rhodochrosite (MnCO₃) (#167), (101̄0)-plane biaxial strain: +1% | MACE-MPA-0 (machine-learned potential) | strain energy per atom: 0.997 meV atom⁻¹ | avg. in-plane stress (+ = tension): 1.445 GPa
KAg₂PS₄ (#121) | r2SCAN+D3(BJ) | me*: 0.26 m_0
Mo2SSe2Te (P3m1), +1.6% biaxial strain in the (0001) plane, other dimensions held | PBE+D3(BJ) | average nearest-neighbour interatomic distance: 2.534 Å | shortest Mo–X distance (X in the first shell): 2.440 Å | maximum first-shell Mo–neighbour separation r_max: 2.705 Å
B27 TiSi, shear strain of +3.6% between the [100] and [010] directions | LDA (VWN) | average DOS within approximately ±0.2 eV of the Fermi level: 0.324 states/eV per atom
Zn₂SnGeN₄ (#7) | DFT (LDA) (remark: doubtful: it includes the strain energy of another functional's geometry) | formation energy per atom: -0.5 eV per atom
GeSe, 2D form, εyy = +1.6%, other strain components zero, y in-plane and ⊥ shortest lattice vector | PET-OMAD-S (machine-learned potential) | strain energy per atom: 1.536 meV atom⁻¹ | uniaxial stress (tension positive): 0.534 N/m
Sr₂PtO₂S₂ (#44) | DFT-PBEsol (remark: doubtful) | average DOS within approximately ±0.2 eV of the Fermi level: 0.160 states/eV per atom
Ti₂W₃CN₄ (#156) | DFT-PBEsol | volume: 10 Å^3/atom
Ag | WC (remark: doubtful) | average DOS within approximately ±0.2 eV of the Fermi level: 0.277 states/eV per atom
NiHgF₃ (#221), FM | DFT-PBEsol | electron spin polarization in an energy window around EF: -29.16 % | largest atomic spin magnetic moment: 1.675 μ_B
SiC (#156), biaxially strained by +2.4% in the (101̄0) plane, cell otherwise fixed | PBE+D4 | computed band gap: 1.7 eV [expt.: unstrained SiC (α (hexagonal), P63mc): band gap = 2.9 eV]
MgGeO₃ (#99) | DFT-HSE06 | computed Eg (direct): 4.110 eV [expt.: MgGeO3 (Pbca): optical gap = 5.68 eV (polycrystal, 295 K, diffuse reflectance)]
TaPbS2 (P63/mmc) | DFT-PBEsol (remark: without LO-TO splitting) | highest Γ-point phonon frequency: 397 cm⁻¹
Cr₄S₃OBr₄, 2D form, isotropic in-plane strain of +1% | PBE+U | largest atomic spin magnetic moment: 3.224 μ_B
Pb₂CoZnS₄ (#123), at 1 GPa | DFT-PBEsol | volume: 24 Å^3/atom
ordered Cd₀.₅Zn₀.₅O (#160) | WC | volume: 14 Å^3/atom
B2NP (P3m1), +1% uniaxial strain along [1-100] | MACE-MPA-0 (machine-learned potential) | volume: 9 Å^3/atom
In2Ga2NAs3 (Pm) | DFT-PBEsol (remark: doubtful) | VRH shear modulus G: 33.80 GPa | modulus of elasticity (Hill average): 87.58 GPa | Poisson's ratio (Voigt–Reuss–Hill average): 0.296 | calculated Vickers hardness (empirical relation): 5.103 GPa | polycrystalline longitudinal sound velocity: 4.482 km s⁻¹ | shear sound speed (polycrystalline): 2.414 km s⁻¹
Pd₅AlI₂, 2D form | DFT-PBEsol (remark: without LO-TO splitting) | highest Γ-point phonon frequency: 264 cm⁻¹
L12 Ni₃Pd | r2SCAN+rVV10 (remark: doubtful) | average electron speed at the Fermi level: 2.617 10⁵ m/s
GeS, 2D form, isotropic in-plane strain of +1% | PBEsol+D3(BJ) (remark: doubtful: it relaxed to a cell whose proportions differ from the given one's by over 8%) | VBM depth below vacuum: 4.8 eV
Ni₂Si₅ (#123) | MACE-MPA-0 (machine-learned potential) | VRH shear modulus G: 54.14 GPa | modulus of elasticity (Hill average): 142.3 GPa | elastic stiffness coefficient c11: 164.4 GPa | elastic stiffness coefficient c12: 95.68 GPa | elastic stiffness coefficient c13: 94.07 GPa | elastic stiffness coefficient c33: 285.1 GPa
TiN | MS2 | elastic stiffness coefficient c44: 169.2 GPa | Poisson's ratio (Voigt–Reuss–Hill average): 0.229 | polycrystalline longitudinal sound velocity: 10.35 km s⁻¹ | shear sound speed (polycrystalline): 6.141 km s⁻¹ | Debye temperature derived from elastic moduli: 956.4 K [expt.: C44 = 170 GPa (cubic), Poisson's ratio = 0.25, longitudinal speed of sound = 9.4 km/s (Brillouin scattering), transverse speed of sound = 5.72 km/s (Brillouin scattering), Debye temperature = 636 K (B1, calorimetric, computed per mole of metal atoms only, low-temperature specific heat)]
Ti₈Al₄CN₃ (#164) | DFT-r2SCAN | length of lattice vector a: 3.001 Å | unit-cell edge length c: 27.26 Å | density: 4.256 g/cm^3 | average nearest-neighbour interatomic distance: 2.271 Å